Calculated properties

compound & space group & system & method & remark & maximum zone-center phonon frequency (no LO-TO splitting) [cm^-1] & experiment \\
\hline
HfO4Sn & Cmmm, no. 65 & -1.2% uniaxial strain along [100] & PET-OMAD-S (machine-learned potential) & without LO-TO splitting & 761 & - \\
ZrTe2 & P-3m1 & +1% biaxial strain in the (0001) plane & DFT-LDA & without LO-TO splitting & 219 & - \\
ordered In0.5Al0.5N & P3m1, no. 156 & +1% biaxial strain in the (0001) plane & DFT (PBEsol) & without LO-TO splitting & 697 & - \\
ordered Cd0.5Zn0.5Te & R3m, no. 160 & -1% biaxial strain in the (0001) plane & PET-OMat-S (machine-learned potential) & without LO-TO splitting & 166 & - \\
CuInSe2 & P-4m2, no. 115 & - & DFT (PBEsol) & without LO-TO splitting & 207 & CuInSe2 (I-42d): highest zone-centre phonon 212 cm⁻¹ (unpolarised far-infrared reflectivity) \\
CaO4Se & Cmcm, no. 63 & - & r2SCAN meta-GGA & without LO-TO splitting & 907 & - \\
CdNaSb & P4/nmm, no. 129 & - & DFT (PBEsol) & without LO-TO splitting & 161 & - \\
ordered Sn0.2Si0.8C & I-4m2, no. 119 & - & GFN1-xTB (tight binding) & without LO-TO splitting & 791 & - \\
ordered Ga0.25Al0.75Sb0.5As0.5 & Pm, no. 6 & -1% uniaxial strain along [010] & DFT (PBEsol) & without LO-TO splitting & 347 & - \\
ordered In0.5Ga0.5P0.5As0.5 & P3m1, no. 156 & -1% uniaxial strain along [0001] & DFT (PBE) & without LO-TO splitting & 329 & - \\
TlY2CuS4 & Cmcm & - & DFT (PBEsol) & without LO-TO splitting & 337 & - \\
ordered K0.75Rb0.25NaSe & P-43m, no. 215 & - & DFT (PBEsol) & without LO-TO splitting & 177 & - \\
cubic diamond (C) & - & - & MACE-MPA-0 (machine-learned potential) & without LO-TO splitting & 1161 & highest zone-centre phonon 1332 cm⁻¹ (diamond, single crystal, Raman) \\
CoSe & P6_3/mmc, no. 194 & - & PET-OMat-S (machine-learned potential) & without LO-TO splitting & 226 & - \\
CrMgO2 & P4/mmm, no. 123 & - & DFT (PBEsol) & not the ground state; without LO-TO splitting & 678 & - \\
Bi2S3 & R-3m, no. 166 & - & PBE+D3 & without LO-TO splitting & 263 & - \\
Ba3Cl2In2O5 & I4/mmm, no. 139 & - & DFT (PBEsol) & without LO-TO splitting & 692 & - \\
ordered Mg2Ge0.5Si0.5O4 & F-43m, no. 216 & on the lattice of Mg4SnSiO8 & DFT (PBEsol) & without LO-TO splitting & 725 & - \\
Al2AsGaSb2 & Pm, no. 6 & - & DFT (PBE) & without LO-TO splitting & 335 & - \\
AsNb & I4_1md, no. 109 & on the lattice of NbP & DFT (PBE) & without LO-TO splitting & 303 & unstrained AsNb (non-centrosymmetric body-centred tetragonal (AsNb type), I41md): highest zone-centre phonon 268.2 cm⁻¹ (single crystal, 300 K, polarized micro-Raman) \\
A-type La2O3 & - & +0.75% uniaxial strain along [1-100] & MACE-MPA-0 (machine-learned potential) & without LO-TO splitting & 408 & unstrained La2O3 (P-3m1): highest zone-centre phonon 408 cm⁻¹ (single crystal, Raman spectroscopy) \\
zinc-blende GaP & F-43m & - & CHGNet 0.3.0+D3(BJ) (machine-learned potential) & without LO-TO splitting & 242 & highest zone-centre phonon 365 cm⁻¹ (zincblende, quoted experimental phonon frequency) \\
anatase O2Ti & I4_1/amd, no. 141 & - & DFT (PBE) & without LO-TO splitting & 603 & highest zone-centre phonon 639 cm⁻¹ (anatase, powder, Raman) \\
Mg2SrTl & P4/mmm, no. 123 & - & DFT (PBEsol) & without LO-TO splitting & 204 & - \\